First-principles data

Q: What does r²SCAN+U+rVV10 give for Sc2Cu2O5 (No. 33)?
A: The largest atomic moment is 0.67 μB, the magnetisation is 0.00 T and the lead of parallel spins over the best other order is -1 meV per magnetic atom.

Q: What does r2SCAN give for GaB6 (C2/m)?
A: The energy of formation is 0.08 eV/atom.

Task: estimate the r2SCAN result for V7Al4O16 (No. 166) (remark: the magnetic order is undecided).
Answer: largest atomic moment 1.82 μB and magnetisation 0.04 T

Q: What does r2SCAN give for HfO2 (No. 61)?
A: The volume is 13.1 Å³/atom.
As measured, HfO2 (Pbca) has a volume of 11.04 Å³/atom (diffraction).

Task: estimate the r2SCAN result for the (110) surface of LiTl11Pa4F32 (Amm2).
Answer: surface energy 0.22 J/m2

Task: estimate the r2SCAN result for the (010) surface of W2Mo2C3 (Pmn21).
Answer: surface energy 3.10 J/m2

Q: What does r2SCAN give for Nb3Ag (P4/nmm)?
A: The density is 8.99 g/cm³, the cohesive energy is 5.46 eV/atom and the states at Fermi level is 0.769 per eV per atom.

Task: estimate the r²SCAN+rVV10 result for RbNbMo2Se6 (P-62m).
Answer: bulk modulus 39 GPa